First-principles data

rock-salt burnt lime (Fm-3m)
functional: PBE+D3
cell volume per atom: 13.8 A^3/atom
lab value: volume 13.97 Å³/atom (293 K, diffraction)

ordered Al0.25Ga0.75N (Cm)
functional: PET-MAD-S 1.6 (machine-learned potential)
cell volume per atom: 11.1 A^3/atom